First-principles data

Crystal  Symmetry  System  Theory  Volume [Å³ per atom]  observed
titanium (Ti)  Im-3m, #229  external pressure of 20 GPa  LDA  13.9  Ti (Im-3m) at ambient pressure: volume 17.68 Å³/atom (298 K, diffraction)
Mn2Nb2ScTa  Imm2, #44  -  revPBE  16.7  -
metallic lead (Pb)  Fm-3m, #225  -  optB86b-vdW  30.9  volume 30.33 Å³/atom (diffraction)
AgIn2  R3m, #160  -  LDA  21.2  AgIn2 (I4/mcm): volume 22.17 Å³/atom (diffraction)